Calculated properties

We ran HSE on BiB3O6 (C2221) and found that its theoretical VBM–CBM gap is 5.21 eV. Experiment gives BiB3O6 (C2) a band gap of 4.55 eV (single crystal).
When Li3UF6 (C2/m) is calculated with r2SCAN+U, the compression modulus is 71 GPa.